Simulation summary

| crystal | space group | functional | result | measured |
|---|---|---|---|---|
| CrB-type nickel monoboride | - | r2SCANh | unit cell dimension a 2.909 Å; lattice parameter b 7.288 Å; lattice constant c 2.949 Å | a = 2.93 Å (oC8, on the paper's own axes) |
| zero-dimensional perovskite tetracesium lead hexabromide | - | revTPSS | average volume per atom 44.6 Å³ per atom | volume = 42.84 Å³/atom (diffraction) |
| cubic barium difluoride | Fm-3m | r2SCAN | optical dielectric constant 2.27 | electronic permittivity = 2.16 |
| MgZn2-type GdRu2 | - | AM05 | spin contribution to the Gd magnetic moment 6.96 μ_B; spin contribution to the Ru magnetic moment 0.12 μ_B | - |
| zinc-blende ZnTe | - | PBE0 | shear modulus (isotropic average) 24.6 GPa; orientation-averaged Young's modulus 63.0 GPa; ν_iso 0.281; single-crystal elastic constant C11 69.6 GPa; single-crystal elastic constant C12 37.2 GPa; single-crystal elastic constant C13 37.2 GPa | shear modulus = 23.5 GPa, Young's modulus = 61.1 GPa, Poisson's ratio = 0.3, C11 = 71.1 GPa (298 K), C12 = 40.7 GPa (cubic) |
| tetragonal triuranium silicide | - | PBE | formation energy per atom -0.26 eV atom⁻¹ | formation enthalpy = -22 kcal/mol (298 K) |
| lead difluoride | Fm-3m | revPBE+D3 | νTO(Γ) 98.6 1/cm | zone-centre TO phonon = 102 cm⁻¹ (fluorite, infrared-active F1u mode) |
| empressite (AgTe) | - | vdW-DF3-opt2 | unit cell dimension a 19.910 Å; lattice parameter b 8.936 Å; lattice constant c 4.645 Å | a = 20.1, b = 8.882, c = 4.614 Å (diffraction, on the paper's own axes) |
| EuIn2As2 | P63/mmc | HSE06+D3 | formation energy per atom -0.75 eV atom⁻¹ | - |
| YNiAl2 | Cmcm | RPBE | unit cell dimension a 4.088 Å; lattice parameter b 10.367 Å; lattice constant c 6.936 Å | - |
| γ′-tetrairon mononitride | Pm-3m | LAK | average volume per atom 11.5 Å³ per atom | Fe4N (P-43m): volume = 10.89 Å³/atom (diffraction) |
| Ba2SmInSe5 | Cmc21 | optB88-vdW | average volume per atom 30.5 Å³ per atom | volume = 29.67 Å³/atom (153 K, diffraction) |